compound	symmetry	case	measured	functional	remark	result
Fe5GaIn2	P4/mmm	at 20 GPa	-	GGA-PBEsol	doubtful: it relaxed to a cell whose proportions differ from the given one's by over 8%	total magnetic moment per atom 0.9 Bohr magnetons per atom
Tl2SnF2Cl4	C2/m	-1% biaxial strain in the (001) plane	-	rev-vdW-DF2	-	volume per atom 25 Å3/atom
In4GaP3As2	Imm2	-1% biaxial strain in the (001) plane	-	HSE	-	volume per atom 25 Å3/atom
Ca4ZnO5	I4	+1.5% biaxial strain in the (001) plane	-	rigid-ion Morse (force field)	-	energy relative to the unstrained structure 4.997 meV atom⁻¹; average in-plane normal stress (+ tensile, − compressive) 3.987 GPa
Mn3Al2Si	Cmmm	-	-	r²SCAN	-	v_L (polycrystal) 7.117 km s⁻¹; transverse sound velocity v_t of the polycrystalline aggregate 4.285 km s⁻¹; Debye temperature from elastic wave velocities 604.5 K
WSi4C5	P3m1	-	-	AM05	doubtful: it includes the strain energy of another functional's geometry	formation energy per atom 0.0 eV/atom
Hf2CSb	P63/mmc	-	-	SevenNet-0 (machine-learned potential)	without LO-TO splitting	highest Γ-point phonon frequency 417 cm⁻¹
MnCo4Ga3	Pmmm	+0.8% biaxial strain in the (100) plane	-	GGA-PBEsol	-	longest Mn–neighbour distance in the first coordination sphere 2.850 angstrom; strain along the (100) plane normal -1.089 %
chlorothiazide form I (C7H6ClN3O4S2)	-	+1.5% biaxial strain in the (001) plane	unstrained C7H6ClN3O4S2 (P1): volume 11.34 Å³/atom (130 K, diffraction)	PET-OMAD-S+D3(BJ) (machine-learned potential)	-	volume per atom 11 Å3/atom
Mo4Rh8Co3Ni	Cm	-	-	HSE	doubtful	formation energy per atom -0.2 eV/atom
InSiGe2C3N	Pm	-	-	PET-MAD-S 1.6+D3(BJ) (machine-learned potential)	-	lowest optical-branch frequency at the BZ center (negative for an imaginary mode) 127.6 cm⁻¹
Mn4CuGaC2	P-6m2	-	-	PBEsol+DMFT	-	largest paramagnetic-state d-shell local moment at long times 2.386 μ_B; max. instantaneous d moment 2.859 μ_B